DFT results

Pt [Fm-3m] / DFT-PBEsol / volume 15 Å³ per atom [lab value: volume = 15.09 Å³/atom (diffraction)]
Al1 O3 Sc1 [#167] / DFT-PBEsol (remark: without LO-TO splitting) / top optical phonon 749 cm⁻¹
AlB2-type MoB2 / PET-OMat-S (machine-learned potential) / energy relative to the P63/mmc structure 142.1 meV/atom
CdZnSn2O6 [R3], -0.75% biaxial strain in the (10-10) plane / SevenNet-l3i5 (machine-learned potential) / energy relative to the unstrained cell 0.846 meV/atom / mean in-plane stress, positive in tension -1.424 GPa
Hf1 O8 V3 [#6] / DFT-PBE / density 3.755 g/cm³ / mean distance to the nearest neighbour 1.816 Å / lattice constant a 5.938 Å / lattice constant b 3.824 Å / lattice constant c 8.947 Å / β of the conventional cell 91.13 °
C3 Hf1 Ta2 [#139], uniaxial strain ∥ [100]: +0.8% / DFT-PBEsol / lattice constant c 13.45 Å / density 14.03 g/cm³ / mean distance to the nearest neighbour 2.227 Å / shortest distance from Hf to its first shell of neighbours 2.252 Å / longest distance from Hf to its first shell of neighbours 2.269 Å / mean transverse strain -0.199 %
Ag1 Au2 [#63], +0.5% (001) biaxial strain / DFT-PBE / density of states within about 0.2 eV of the Fermi level 0.291 states/eV per atom / energy relative to the unstrained cell 0.331 meV/atom / mean in-plane stress, positive in tension 0.440 GPa
Cd1 S6 Zn5 [#156] / DFT-PBEsol / calculated band gap 1.6 eV
ZrTi7N4 [Amm2] / DFT-r2SCAN / density of states within about 0.4 eV of the Fermi level 0.475 states/eV per atom
MnAl [Pm-3m] / DFT (LDA) (remark: without LO-TO splitting) / top optical phonon 354 cm⁻¹
InGaSe2 [P-6m2] / MACE-MPA-0+D3(BJ) (machine-learned potential) / elastic constant C44 10.70 GPa
Au1 In1 Se1 Te1 [#160] / SevenNet-0 (machine-learned potential) / lowest optical phonon at the zone centre (negative if imaginary) 18.44 cm⁻¹
Au1 Ca1 Y6 [#187] / DFT-PBE / volume 30 Å³ per atom
V5Fe5Si6 [Amm2] / DFT-PBE / volume 12 Å³ per atom
C1 Ge2 Si1 [#25], pressurized to 12 GPa / DFT-PBEsol / volume 15 Å³ per atom
ordered Pt2Ge1.5Si1.5 [#187] / DFT-PBEsol / energy of formation -0.4 eV per atom